Simulation summary

With r2SCAN+D3(BJ), we obtain for a 2D sheet of tungstenite (tungsten(IV) sulfide) (space group P6₃/mmc, no. 194) (3-layer stack) a CBM depth below vacuum of 3.97 eV. In the lab, WS2 (R3m) shows an electron affinity of 3.62 eV (film, 1 layer, inverse photoemission with UPS).
Calculations on the (100) surface plane of RbLi₂F₃ (rubidium lithium fluoride) (space group Immm, no. 71) (t_film = 5.8 Å) with mBEEF yield a CBM depth below vacuum of 1.01 eV.
With MS-B86bl, we obtain for HgAg₂GeSSe₃(010) surface (space group Cm, no. 8) (t_film = 12.4 Å) a CBM depth below vacuum of 4.84 eV.
Calculations on a 2D sheet of Sn₄GeS₅Se₅ (space group Cm, no. 8) (2-layer stack) with HISS+SOC (remark: doubtful) yield a CBM depth below vacuum of 5.72 eV.